First-principles data

Zr2InCsO6 (No. 12)
functional: r²SCAN+rVV10
volume: 17.0 Å³/atom

CeH2P2O6 (No. 164)
functional: r²SCAN+rVV10
net magnetic moment: 0.00 μB/atom

NaF (No. 194)
functional: TASK
calculated excess of the least direct gap over the band gap in TASK: 0.00 eV

SnSe with Na impurities at 10^19.08 cm⁻³, grown at 570 °C under conditions corresponding to 1 on a scale from anion-poor (0) to anion-rich (1)
functional: HSE (33% exact exchange) defect energies in mass action
remark: in holes, at the solubility limit
log10 of the doping limit per cm³: 19.82

MgZn3Se4 on Ga3InAs4 (ε = +0.4%) with cation-first stacking
functional: DFT (PBEsol)
size of the barrier's strain: 1.42 %

OsFe3Ti2Si2 (No. 160)
functional: TASK
calculated excess of the least direct gap over the band gap in TASK: 0.02 eV

ZrGa2 (I41/amd)
functional: r2SCAN meta-GGA
volume: 17.7 Å³/atom
experimental value: ZrGa2 (Cmmm): volume = 17.69 Å³/atom (diffraction)

ZnKP (No. 194), gap: HSE06, wavelength: 589, thickness: 500
functional: an independent-particle absorption spectrum (r²SCAN, shifted to HSE06's gap)
calculated height of the onset of absorption above the band gap: 0.05 eV
refractive index at 589 nm: 2.97
birefringence at 589 nm: 0.954

NV⁻ in diamond with side Si at (+1, +1, 0)% strain, 0.56% ¹³C and 10% ²⁹Si
functional: r²SCAN hyperfine tensors in a cluster-correlation expansion
Ramsey time T2*: 3.12 µs
Hahn-echo time T2: 1.78 ms

UTl2O4 (No. 64)
functional: HSE06 hybrid DFT
calculated least direct gap: 3.51 eV

ThUGa3Al3 (P-6m2)
functional: r2SCAN meta-GGA
largest atomic moment: 2.48 μB
magnetisation: 0.00 T
size of the spin polarisation at Fermi level: 0.0 %

GaSb with Zn impurities at 10^20.12 cm⁻³, grown at 695 °C under conditions corresponding to 0.9 on a scale from anion-poor (0) to anion-rich (1)
functional: our DFT code (r²SCAN)
remark: in holes, at the solubility limit
log10 of the doping limit per cm³: 20.80

Hf2Cd (I4/mmm), (001) surface
functional: r²SCAN+rVV10
surface energy: 1.70 J/m2

GaMgB3 (No. 166), (0001) facet
functional: r2SCAN meta-GGA
work function: 5.04 eV

ZnTe, doped with 10^18.3 cm⁻³ Li, grown at 1000 °C with anion share 0.8
functional: VASP (PBEsol with hybrid band edges)
remark: in holes, at the solubility limit
log10 of the doping limit per cm³: 18.62

YNiIr2B2 (Cmmm)
functional: r2SCAN meta-GGA
formation energy: -0.70 eV/atom

Sn7Nb3 (No. 2)
functional: r²SCAN+rVV10
calculated band gap: 0.00 eV

Zr2N2Se (No. 194)
functional: r²SCAN+rVV10
formation energy: -1.95 eV/atom

ThP2 (No. 129), (111) facet
functional: r²SCAN+rVV10
surface energy: 0.79 J/m2

GaCsH2 (No. 62)
functional: HSE06 hybrid DFT
calculated band gap: 1.61 eV

Si:Al ([Al] = 10^18.5 cm⁻³) grown at 1200 °C
functional: our DFT code (r²SCAN)
log10 of the holes per cm³: 18.46
acceptor level: 0.0334 eV
log10 of the solubility per cm³: 19.92

CsPd2BiSb (I4mm), (103) surface
functional: DFT (PBE)
remark: perhaps lowered by a distortion
surface energy: 0.24 J/m2

AlNaGeO4 (No. 7)
functional: r2SCAN meta-GGA
density: 3.16 g/cm³
cohesive energy: 5.26 eV/atom

ZnBaGeO4 (No. 173)
functional: r²SCAN+rVV10
formation energy: -2.30 eV/atom